Zn2TiO4 in C2/m by DD-RSH-CAM -> theoretical Eg (direct) 5.280 eV [experimental value: Zn2TiO4 (cubic inverse spinel, Fd-3m): optical gap 3.56 eV (direct Tauc plot, phase assigned within multiphase powder, diffuse reflectance Tauc plot)]
trigonal SnBi4O7 in #164 by HLE17 -> theoretical Eg (direct) 1.217 eV
rhombohedral CaGa2B2O7 in #155 by HSE06 -> theoretical Eg (direct) 5.793 eV
orthorhombic Cu2CdSnS2Te2 in #42, at 0.5 gigapascals by HSE06 -> theoretical Eg (direct) 0.570 eV
monoclinic K2YBiS4 in #10, uniaxial [100] strain of +1.5% by HSE06 -> theoretical Eg (direct) 2.997 eV, E_strained − E_unstrained 1.416 meV/atom, longitudinal stress in uniaxial tension (+) or compression (−) 1.145 GPa
cubic BeCd3S4 in #215, +1% biaxial strain in (001), no Poisson relaxation by M08-HX -> theoretical Eg (direct) 4.780 eV
tetragonal Cd4ZnSeTe4 in #119, -1.5% biaxial strain parallel to (001) by r²SCAN0 -> theoretical Eg (direct) 2.359 eV
tetragonal K5NaO2Po in #123 by HSE06 -> theoretical Eg (direct) 1.670 eV
BaAl2O4 in P6322, +5.4% shear strain between [1-100] and [0001] by r²SCAN+D3(BJ)-ATM -> theoretical Eg (direct) 4.851 eV [experimental value: BaAl2O4 (P63): optical gap 6.5 eV (roughly, at 10 K, by ultraviolet excitation spectroscopy, on a powder)]
Ag2HgGeS2Te2 in C2 by PBEsol (remark: doubtful: the gap is so narrow that the bands may be crossed or inverted) -> theoretical Eg (direct) 0.099 eV
MgCdSe2 in Pmn21 by HSE06 -> theoretical Eg (direct) 1.938 eV
rhombohedral K2PbSe2O8 in #166 by HSE06 -> theoretical Eg (direct) 5.726 eV
cubic LiZrPtIn in #216, +1% biaxial strain parallel to (001) by HSE06 -> theoretical Eg (direct) 2.037 eV
cubic zinc hexafluorotitanate in #225, +3% biaxial strain in (001), no Poisson relaxation by r²SCAN50 -> theoretical Eg (direct) 10.88 eV
KCuSe in Cmcm, on the lattice of KCuS by r2SCAN -> theoretical Eg (direct) 1.913 eV
TlHF2 in R-3m, +1% uniaxial strain along [0001] by DD-r²SCANH -> theoretical Eg (direct) 7.725 eV